DFT results

Q: What does SevenNet-l3i5 (machine-learned potential) give for Bi2RuAlO6 (space group P4/mmm) (remark: without LO-TO splitting)?
A: The highest Γ-point phonon frequency is 772 1/cm.

Experimentally, Ga2S3 (Cc) has a highest zone-centre phonon of 411 cm⁻¹ (powder, infrared spectroscopy).
Task: estimate the DFT (LDA) result for Ga$_{2}$S$_{3}$ (gallium sesquisulfide) (space group R$\bar{3}$c, #167) (remark: without LO-TO splitting).
Answer: highest Γ-point phonon frequency 376 1/cm

Q: What does DFT-PBE give for TaZnB$_{4}$ (space group Pmmm, #47) (remark: without LO-TO splitting)?
A: The highest Γ-point phonon frequency is 881 1/cm.

Task: estimate the PET-OMat-S+D3(BJ) (machine-learned potential) result for HgZnS2 (space group P3m1) (-2.4% biaxial strain in the (0001) plane) (remark: without LO-TO splitting).
Answer: highest Γ-point phonon frequency 339 1/cm

Task: estimate the DFT-PBEsol result for LiGaSiO4 (space group C2/m) (remark: without LO-TO splitting).
Answer: highest Γ-point phonon frequency 969 1/cm

Task: estimate the DFT-PBE result for Pb$_{2}$SSe (space group R$\bar{3}$m, #166) (at a pressure of 0.5 GPa) (remark: without LO-TO splitting).
Answer: highest Γ-point phonon frequency 190 1/cm

Task: estimate the PW91 result for PbGe2C (space group P-6m2) (remark: doubtful: differences from other cells or methods may come from unequal k-meshes, smearings or other settings; without LO-TO splitting).
Answer: highest Γ-point phonon frequency 570 1/cm

Task: estimate the SevenNet-0 (machine-learned potential) result for SiGe$_{5}$P$_{8}$ (space group Pm, #6) (remark: without LO-TO splitting).
Answer: highest Γ-point phonon frequency 458 1/cm

Q: What does DFT-PBE give for Mn$_{2}$FeSi (space group Fm$\bar{3}$m, #225) (remark: not the ground state; without LO-TO splitting)?
A: The highest Γ-point phonon frequency is 355 1/cm.

Task: estimate the DFT-PBEsol result for CdZnHg$_{2}$Te$_{4}$ (space group P$\bar{4}$2m, #111) (under uniaxial strain of +3% in the [001] direction, other dimensions fixed) (remark: without LO-TO splitting).
Answer: highest Γ-point phonon frequency 158 1/cm

Q: What does PBE+D3(BJ) give for In$_{3}$GaSe$_{2}$S$_{2}$ (space group P3m1, #156) (biaxial ε$_{∥}$ = -3%, (0001) plane) (remark: without LO-TO splitting)?
A: The highest Γ-point phonon frequency is 304 1/cm.

Q: What does MACE-MPA-0 (machine-learned potential) give for RuCo$_{3}$Si$_{8}$ (space group Cmmm, #65) (remark: without LO-TO splitting)?
A: The highest Γ-point phonon frequency is 359 1/cm.

Task: estimate the DFT-PBEsol result for MgCd$_{2}$S$_{3}$ (space group Imm2, #44) (same cell size and shape as MgCd$_{2}$Se$_{3}$) (remark: without LO-TO splitting).
Answer: highest Γ-point phonon frequency 263 1/cm

Task: estimate the MACE-MPA-0 (machine-learned potential) result for BaAl$_{2}$ZrO$_{6}$ (space group R32, #155) (remark: without LO-TO splitting).
Answer: highest Γ-point phonon frequency 730 1/cm

Task: estimate the DFT-PBEsol result for Ga4PAs3 (space group Amm2) (remark: without LO-TO splitting).
Answer: highest Γ-point phonon frequency 340 1/cm

Task: estimate the DFT-PBEsol result for CdSiO$_{3}$ (cadmium metasilicate) (space group R32, #155) (remark: without LO-TO splitting).
Answer: highest Γ-point phonon frequency 823 1/cm